First-principles data

1. K$_{2}$SrO$_{2}$ in P$\bar{3}$m1: GGA-PBEsol E$_{f}$ -1.71 eV per atom
2. CaWSe$_{4}$ in I4$_{1}$/a: r²SCAN median energy of optical transitions 3.338 eV
3. double perovskite LiLa$_{2}$RuO$_{6}$, -2.4% biaxial strain parallel to (001): r²SCAN largest on-site spin moment 2.002 μ_B, median energy of optical transitions 6.731 eV, energy difference ΔE with respect to the unstrained lattice 9.220 meV/atom, mean in-plane stress (negative in compression) -4.880 GPa; vs observed: unstrained LiLa2RuO6 (P21/c): ordered moment = 2.2 μB (for Ru, give or take 0.2, by neutron diffraction)
4. Mn3Fe2Co2 in Fmmm, +2.4% uniaxial strain along [001]: GGA-PBEsol mean atomic volume 10.8 Å3/atom